{"formula": "Sr3CaS4", "sg": "Cmmm", "xc": "r2SCAN", "volume [Å3/atom]": 26}
{"formula": "Sr₂MnCl₆", "sg": "P2₁/c", "xc": "r2SCAN+U", "formation energy [eV atom⁻¹]": -2.4}
{"formula": "Ta₂As₄O₁₁", "sg": "P1̄", "xc": "r2SCAN", "formation energy [eV atom⁻¹]": -2.0}
{"formula": "Ba₁₈Sr₃₅MgO₅₄", "sg": "P1", "xc": "r2SCAN", "net spin moment [μ_B/atom]": 0.0}
{"formula": "Y₃Co₃Si₇", "sg": "Amm2", "xc": "r2SCAN", "volume [Å3/atom]": 16}
{"formula": "Pb₇ZnSn₈Te₁₆", "sg": "Cm", "case": "start: r²SCAN", "xc": "GW (G0W0@r2SCAN)", "calculated band gap E_g [eV]": 0.3}
{"formula": "CdNiSnO4", "sg": "Imma", "xc": "r2SCAN", "max. atomic moment [Bohr magnetons]": 1.65, "J_s [T]": 0.00, "ferromagnetic stabilization energy relative to the lowest competing magnetic order [meV per magnetic atom]": -8}
{"formula": "YAu₂Si₂", "sg": "I4/mmm", "xc": "r2SCAN", "formation energy [eV atom⁻¹]": -0.6}
{"formula": "Na₂MgSiO₄", "sg": "Pc", "xc": "r2SCAN", "electron effective mass m* [m₀]": 0.46}
{"formula": "Ba₂SiSe₂S₂", "sg": "P2₁/m", "xc": "DD-RSH-CAM with spin-orbit coupling", "calculated lowest direct band-to-band transition energy minus band gap in DD-RSH-CAM [eV]": 0.13}
{"formula": "Zr₄GaC₃", "sg": "P6₃/mmc", "case": "(101̄0) slab", "xc": "PBEsol", "WF [eV]": 3.5}
{"formula": "Zn₄Sn₃WP₁₆O₄₈", "sg": "P1", "xc": "r2SCAN", "remark": "the magnetic order is undecided", "net spin moment [μ_B/atom]": 0.0}
{"formula": "AgNb₃₁N₃₂", "sg": "Pm3̄m", "xc": "r2SCAN", "formation energy [eV atom⁻¹]": -1.1}
{"formula": "PbSb2O6-type CaSb₂O₆", "xc": "r2SCAN+rVV10", "crystallographic density D_x [g/cm^3]": 5.31, "cohesive energy [eV atom⁻¹]": 4.90}
{"formula": "Ca₂RhSi₂", "sg": "C2/m", "xc": "r2SCAN", "volume [Å3/atom]": 21}
{"formula": "Ni2HfSi", "sg": "P63/mmc", "xc": "PBEsol", "volume [Å3/atom]": 13}
{"formula": "TaW₈", "sg": "I4/mmm", "xc": "r2SCAN", "net spin moment [μ_B/atom]": 0.0}
{"formula": "CaFe₅As₃", "sg": "P2₁/m", "case": "hydrogen interstitial (Hᵢ)", "xc": "r2SCAN", "binding energy of a single interstitial H atom [eV]": -0.53, "effective volume of one added hydrogen atom [Å^3]": 2.9, "net spin moment change of the simulation cell after inserting one hydrogen atom [Bohr magnetons]": 0.24, "total moment difference M_tot(host) − M_tot(host + one H atom) [Bohr magnetons]": -0.24}
{"formula": "CsPd₂In₉", "sg": "P6/mmm", "xc": "r2SCAN+rVV10", "volume [Å3/atom]": 26}
{"formula": "KSnSb", "sg": "P6₃mc", "xc": "r2SCAN+rVV10", "formation energy [eV atom⁻¹]": -0.4}
{"formula": "DySCl", "sg": "P2₁/c", "xc": "HSE06", "remark": "4f levels left out", "calculated band gap E_g [eV]": 3.7}
{"formula": "Ca5Ga2As6", "sg": "Pbam", "xc": "r2SCAN+rVV10", "elongation of the Wulff shape": 1.09, "flatness of the equilibrium crystal habit": 1.101, "fraction of the Wulff shape covered by the predominant {hkl} family [%]": 36, "area-averaged γ of the equilibrium crystal shape (ECS) [J/m^2]": 0.94, "5 nm particle formation energy [eV atom⁻¹]": -0.962, "sphericity Ψ of the equilibrium particle shape": 0.93}
{"formula": "α-NaVO3", "sg": "C2/c", "case": "(110) surface", "xc": "r2SCAN", "E_surf [J/m^2]": 0.3}
{"formula": "TbAl3(BO3)4", "sg": "R32", "xc": "r2SCAN", "volume [Å3/atom]": 9, "lab value": "volume = 9.06 Å³/atom (100 K, diffraction)"}